Calculated properties

* MgCd3S3Te (Pmn21): DFT-LDA (remark: doubtful: it includes the strain energy of another functional's geometry) formation energy -0.76 eV per atom
* CaY2Al9 (R-3m): SevenNet-l3i5 (machine-learned potential) formation energy -0.36 eV per atom
* gamma-HAlO$_2$ (Cmc2$_1$): rVV10 formation energy -2.43 eV per atom [experiment: formation enthalpy -995.3 kJ/mol (powder, high-temperature oxide-melt calorimetry)]
* B$_2$NP (Pmn2$_1$): PBEsol+D3(BJ) formation energy -0.59 eV per atom